Computed values

With GFN1-xTB (tight binding), we obtain for TiO₂(B) (C2/m, #12) (under biaxial strain of -2% in the (001) plane) an energy relative to the unstrained cell of 8.394 meV/atom and a mean in-plane stress, positive in tension of -6.573 GPa.
Calculations on Cs2 F6 Si1 (Fm-3m, #225) with SCAN yield a volume of 19 Å³/atom. Measurements on Cs2 F6 Si1 (Fm-3m) find a volume of 19.52 Å³/atom (diffraction).
Calculations on Bi1 Na2 O6 V1 (R3, #146) with MACE-MPA-0 (machine-learned potential) yield a lowest optical phonon at the zone centre (negative if imaginary) of 102.0 cm⁻¹.
Calculations on Fe2CoNi2 (I4mm) with DFT (PBE) yield a density of states within about 0.2 eV of the Fermi level of 1.431 states/eV per atom, a spin polarisation near the Fermi level of -8.39 % and a largest spin moment on one atom of 2.362 μB.